Calculated properties

When Ho2AlSi2 [Immm] is calculated with DFT (r2SCAN), the ρ(300 K) is 25.0 μΩ·cm.

When TiTe2 (P-3m1) is measured, the resistivity is 439 μΩ cm (single crystal, 295 K). We ran DFT (r2SCAN) on 1T-TiTe2 and found that its ρ(300 K) is 88.0 μΩ·cm.

When Hf (hcp, P63/mmc) is measured, the resistivity is 30 μΩ cm (273 K). We ran PBEsol + SOC on Hf [P63/mmc] and found that its ρ(300 K) is 58.0 μΩ·cm.

We ran PBEsol + SOC on LaCuSb2 [P4/nmm] and found that its ρ(300 K) is 28.0 μΩ·cm.

When CaC2-type LuC2 is calculated with DFT (r2SCAN), the ρ(300 K) is 14.0 μΩ·cm.

When GdPt2 [Fd-3m] is calculated with DFT (PBEsol), the ρ(300 K) is 38.0 μΩ·cm.

When ScAu2In [Fm-3m] is calculated with DFT (r2SCAN), the ρ(300 K) is 23.0 μΩ·cm.

We ran DFT (PBEsol) on FeNi5 [Cmmm] and found that its ρ(300 K) is 2.0 μΩ·cm.

We ran DFT (PBEsol) on L10 MnGa and found that its ρ(300 K) is 20.0 μΩ·cm.

When LaNi4Si [Cmmm] is calculated with DFT (r2SCAN), the ρ(300 K) is 26.0 μΩ·cm.

When ScNi2Si2 [I4/mmm] is calculated with DFT (r2SCAN), the ρ(300 K) is 16.0 μΩ·cm.

In experiments on V (Im-3m), the resistivity is 20.1 μΩ cm (298 K). When body-centered cubic V is calculated with DFT (r2SCAN), the ρ(300 K) is 28.0 μΩ·cm.